DFT results

crystal	space group	system	functional	remark	result	lab value
ordered Hf0.5Zr0.5C	P-6m2	-	GGA-PBEsol	doubtful: it includes the strain energy of another functional's geometry	formation enthalpy -0.81 eV atom⁻¹	-
ordered KBr0.5I0.5	C2/m	-	DFT-LDA	-	V/N 35.6 Å³ per atom	-
MnFeCo4Ni2 intermetallic	P3m1	2/2 superlattice	MEAM (force field)	-	V/N 11.3 Å³ per atom	-
Ga1 In1 Se1 Te1	-	free-standing 2D crystal, bilayer, 180° twist, Te above a hollow site	HSEsol	doubtful	IP 6.00 eV	-
Cd2 Cl1 P1	-	free-standing 2D crystal	HSE	doubtful	IP 4.85 eV	-
zinc-blende Si0.5Ge0.5	-	-	DFT-LDA	doubtful: it includes the strain energy of another functional's geometry	formation enthalpy 0.03 eV atom⁻¹	-
Ce1 Cu4 Ge2 Si2 Y1	P4mm	1/1 superlattice	DFT-LDA	-	net spin moment 0.04 μB per atom	-
molybdenum selenide MoSe2	-	free-standing 2D crystal, bilayer, 180° twist, Se above a hollow site	PBE+D3(BJ)	-	bilayer binding energy 0.486 J m-2	-
matlockite-type BaFBr	-	-	HSE06@PBE	-	theoretical band gap E_g 5.98 eV	band gap = 8.3 eV (excitation spectrum threshold)
cadmium chloride CdCl2	-	free-standing 2D crystal, parallel bilayer, Cl-on-Cl stacking	DFT-LDA	-	EA 4.62 eV	-
ordered In0.5Al0.5P	Pmc2_1	-	CHGNet 0.3.0 (machine-learned potential)	-	V/N 23.1 Å³ per atom	-
ZrMoN2	P-6m2	-	PW91	-	density of states within about 0.4 eV of the Fermi energy 0.436 states/eV per atom	-
S1 Se1 Si1	-	free-standing 2D crystal, bilayer, 180° twist, Se on top of Si	LDA+SOC	doubtful	EA 5.82 eV	-
MnP-type PdGe	Pnma	-	GGA-PBE	-	formation enthalpy -0.45 eV atom⁻¹	-
Al2 Co2 Nb1 Pt2 Ti1	Pmmm	1/1 superlattice	SCAN	doubtful: the average over energy may be far from the value at the Fermi level itself, and can even change the other way	density of states within about 0.4 eV of the Fermi energy 0.800 states/eV per atom	-
lanthanum aluminum gallium oxide La2AlGaO6	P4/mmm	1/1 superlattice	GGA-PBEsol	-	crystallographic density D_x 6.999 g/cm3; ⟨d_NN⟩ 2.051 Å; lattice parameter a 3.822 Å; c 7.644 Å; mean bond length at the Al site for 6-fold coordination 1.893 Å; mean bond length at the Ga site for 6-fold coordination 1.928 Å	-